Calculated properties

Compound & Symmetry & Case & Theory & Calculated band gap [eV] & lab value \\
\hline
NbVC & P3m1 & +4.5% biaxial strain in the (11-20) plane & WC & 0.0 & - \\
W2Mo2S3Se5 & #156 & +1.6% biaxial (0001) strain at constant perpendicular cell length & HSE06@PBE & 0.9 & - \\
2H-WSe2 & P63/mmc & +3.6% biaxial strain in the (0001) plane & HSE06@PBE & 1.2 & unstrained WSe2 (2H, P63/mmc): band gap 1.3 eV (time-resolved ARPES) \\
MgTe & F-43m & - & DFT (LDA) & 2.4 & band gap 3.6 eV \\
ordered RbCl0.5Br0.5 & #99 & - & HSEsol & 5.1 & - \\
ordered Ta0.2Nb0.8N & #187 & [11-20] axis strained uniaxially by +2% & DFT-PBE & 0.0 & - \\
Mo2SSe2Te & #156 & P3m1 configuration, 31% heteroatomic pairs & HSE03 & 0.6 & - \\
Li2TaSbO6 & #83 & - & HSE06@PBE & 3.3 & - \\